Calculated properties

| Formula | Space group | Case | Method | Remark | Result | experiment |
|---|---|---|---|---|---|---|
| Pd3PtAg2S6 | P-3m1 | at 16 GPa | B1WC | doubtful | calculated band gap E_g 0.61 eV | - |
| Zn2CoSn | P63/mmc | - | PBEsol | - | compression modulus 114 GPa | - |
| Sn | Cmcm | - | HSE06 | - | volume per atom 37.9 A^3/atom | Sn (I41/amd): volume = 27.06 Å³/atom (298 K, diffraction) |
| Al4NP2As | Pmm2 | +1% [001] uniaxial strain | HISS+SOC | - | calculated band gap E_g 1.80 eV | - |
| CaCl2 | R-3m | - | r2SCAN+D3(BJ) | doubtful: two programs disagree under rev-vdW-DF2 | lattice parameter c 16.71 Å | - |
| Ti6PdSb | Pm-3 | - | PBEsol | - | compression modulus 138 GPa | - |
| ZrScInAl | I4/mmm | - | r2SCAN+SOC | - | calculated band gap E_g 0.00 eV | - |
| V2NSb | P63/mmc | - | TPSS | - | electronic density of states near the Fermi level (within about 0.2 eV) 1.150 states/eV per atom | - |
| MgCu2B2 | I4/mmm | - | HISS+SOC | - | electronic density of states near the Fermi level (within about 0.2 eV) 0.193 states/eV per atom | - |
| CuSnBi | P63mc | - | r2SCAN | - | cell parameter a 4.341 Å; lattice parameter c 9.113 Å; crystal density 8.737 g/cm^3; average nearest-neighbor distance 2.711 Å; minimum first-shell distance around Cu 2.655 Å; longest Cu bond length in the first coordination shell 3.261 Å | - |
| Nb2V2Au3 | P3m1 | - | PBEsol | not the ground state | volume per atom 16.5 A^3/atom | - |
| Ir2InGa | P4/mmm | - | PBEsol | - | volume per atom 15.1 A^3/atom | - |
| MoW3Te8 | P-6m2 | - | rVV10 | - | volume per atom 28.9 A^3/atom | - |
| InAu2Bi | Pm | under an applied pressure of 4 GPa | r2SCAN | - | electronic density of states near the Fermi level (within about 0.2 eV) 0.368 states/eV per atom; avg. Fermi velocity v_F 10.04 10⁵ m/s | - |
| Hf2CdC | R3m | - | HSE06 | - | volume per atom 17.8 A^3/atom | - |
| Bi2Br4ICl | Cm | - | MACE-MPA-0+D3(BJ) (machine-learned potential) | - | volume per atom 36.9 A^3/atom | - |
| Si2GeSn | R3m | +0.8% (0001) biaxial strain | r2SCAN | - | volume per atom 24.4 A^3/atom | - |
| W2IrNi | Pmm2 | -1.5% [100] uniaxial strain | HSE06 | without LO-TO splitting | highest Γ-point phonon frequency 229 cm^-1 | - |
| Na3VO4 | P-43m | - | r2SCAN | - | calculated band gap E_g 4.33 eV | - |
| MgPb2S3 | P3m1 | - | PBEsol | without LO-TO splitting | highest Γ-point phonon frequency 356 cm^-1 | - |
| Nb2N | P63/mmc | - | HSE06 | - | electronic density of states near the Fermi level (within about 0.2 eV) 0.448 states/eV per atom | - |
| PtIr2Cu | P4/mmm | - | HSEsol | - | calculated band gap E_g 0.00 eV | - |
| Ga3BN4 | P-43m | - | mBEEF | - | calculated band gap E_g 2.89 eV | - |
| Bi6WO12 | R-3 | - | r2SCAN+D3(BJ) | - | average electron effective mass 0.86 m0 | - |
| Cd2SnPbGe2P2As2 | P1 | +0.8% (100) biaxial strain | r2SCAN | without LO-TO splitting | highest Γ-point phonon frequency 319 cm^-1 | - |
| Ca2Cu2SiGe | P-6m2 | - | vdW-DF-cx | doubtful: it relaxed to a cell whose proportions differ from the given one's by over 8% | lowest ω_opt(Γ) (< 0 if imaginary) 82.11 cm^-1 | - |
| Ba2AuP | Fm-3m | - | PBEsol | - | compression modulus 44 GPa | - |
| Ca2Mg3Pd2 | C2/m | - | r2SCAN+rVV10 | - | volume per atom 22.5 A^3/atom | - |
| Li2Zn2AsP | Cm | [100] axis strained by +2.4%, remaining dimensions unchanged | PBEsol | - | calculated band gap E_g 0.92 eV | - |
| In2AsN | P4/mmm | under an applied pressure of 6 GPa | r2SCAN+SOC | - | volume per atom 17.2 A^3/atom | - |
| Zr4CB3 | P2/m | - | r2SCAN+SOC | - | volume per atom 14.3 A^3/atom | - |
| Cd2Pb2SSe3 | P3m1 | - | PET-OMAD-S (machine-learned potential) | without LO-TO splitting | highest Γ-point phonon frequency 217 cm^-1 | - |